Simulation summary

HSE06 hybrid DFT gives trigonal Y<sub>3</sub>PdAg<sub>2</sub> (P-3m1, no. 164) a volume of 23.3 Å³ per atom.

As measured, CsPSO2 (P21/c) has a volume of 23.69 Å³/atom (diffraction). r2SCAN meta-GGA predicts that orthorhombic CsPSO<sub>2</sub> (Immm, no. 71) has a volume of 25.3 Å³ per atom.

DFT-LDA predicts that monoclinic Ga<sub>2</sub>Te<sub>5</sub> (C2/m, no. 12) has a volume of 29.3 Å³ per atom.

r2SCAN+D4 predicts that tetragonal KClF (I4/mmm, no. 139) has a volume of 21.6 Å³ per atom.